trigonal LiBaBiI6 [P312] by DFT (PBEsol) → V/N 42 Å³ per atom
zircon-type hafnium silicate by HSE06 hybrid DFT → V/N 11 Å³ per atom [observed: volume 10.73 Å³/atom (diffraction)]